{"compound": "CsCl-type FK", "system": "bromine incorporated on the fluorine sublattice (BrF), 1/16 substitution", "lab value": "undoped FK (rocksalt, Fm-3m): band gap = 10.7 eV", "method": "hybrid DFT (HSE06)", "calculated largest gap near E_F [eV]": 7.406, "calculated gap between the highest occupied and lowest unoccupied levels [eV]": 7.406}
{"compound": "ordered In0.2Ga0.2Al0.6P", "space_group": "Cm", "method": "DFT-PBEsol", "calculated largest gap near E_F [eV]": 1.035, "calculated gap between the highest occupied and lowest unoccupied levels [eV]": 1.035}
{"compound": "ordered In0.25Ga0.75P0.75As0.25", "space_group": "R3m", "method": "DFT (r2SCAN)", "calculated largest gap near E_F [eV]": 0.767, "calculated gap between the highest occupied and lowest unoccupied levels [eV]": 0.767}
{"compound": "ilmenite-type ZnSnO3", "space_group": "R-3", "system": "Cu substituting for Sn, 1 in 8", "lab value": "undoped ZnSnO3 (R-3): band gap = 3.7 eV (powder, optical absorption)", "method": "DFT (r2SCAN)", "calculated largest gap near E_F [eV]": 1.114, "calculated gap between the highest occupied and lowest unoccupied levels [eV]": 0.000}
{"compound": "Ba4SeTe3", "space_group": "Cmmm", "method": "DD-r2SCANH", "calculated largest gap near E_F [eV]": 2.965, "calculated gap between the highest occupied and lowest unoccupied levels [eV]": 2.965}
{"compound": "AgKMgSe2", "space_group": "C2/m", "system": "calcium incorporated on the magnesium sublattice (CaMg), 1/6 substitution", "method": "hybrid DFT (HSE06)", "calculated largest gap near E_F [eV]": 2.802, "calculated gap between the highest occupied and lowest unoccupied levels [eV]": 2.802}
{"compound": "cotunnite (PbCl2)", "space_group": "Pnma", "system": "Ga substituting for Pb, 1 in 8", "lab value": "undoped PbCl2 (orthorhombic, Pnma): band gap = 4.88 eV (298 K)", "method": "DD-r2SCANH", "remark": "doubtful", "calculated largest gap near E_F [eV]": 2.671}
{"compound": "MgB2C2", "space_group": "Pnnm", "method": "LC-ωPBE", "calculated largest gap near E_F [eV]": 6.965, "calculated gap between the highest occupied and lowest unoccupied levels [eV]": 6.965}
{"compound": "AlB3N4", "space_group": "P-43m", "method": "RS-DDH", "calculated largest gap near E_F [eV]": 5.408, "calculated gap between the highest occupied and lowest unoccupied levels [eV]": 5.408}
{"compound": "AgInO8Se2", "space_group": "C2/m", "system": "nitrogen incorporated on the oxygen sublattice (NO) (site 2 of 3), 1/32 substitution", "method": "hybrid DFT (HSE06)", "calculated largest gap near E_F [eV]": 1.869, "calculated gap between the highest occupied and lowest unoccupied levels [eV]": 1.869, "total spin magnetic moment of the cell [μ_B]": 1, "largest single-site spin moment (m_max) [μ_B]": 0.490}
{"compound": "wolframite-type NbO4Sc", "system": "rhenium incorporated on the niobium sublattice (ReNb), 12.5% Re substitution", "lab value": "undoped NbO4Sc (monoclinic wolframite-type, P2/c): band gap = 4.8 eV (powder, UV-vis diffuse reflectance)", "method": "hybrid DFT (HSE06)", "calculated largest gap near E_F [eV]": 2.258, "calculated gap between the highest occupied and lowest unoccupied levels [eV]": 1.885, "total spin magnetic moment of the cell [μ_B]": 2, "largest single-site spin moment (m_max) [μ_B]": 1.057}
{"compound": "Ge5Si", "space_group": "P21", "system": "P substituting for Si, 1 in 4", "method": "hybrid DFT (HSE06)", "calculated largest gap near E_F [eV]": 0.892, "calculated gap between the highest occupied and lowest unoccupied levels [eV]": 0.000}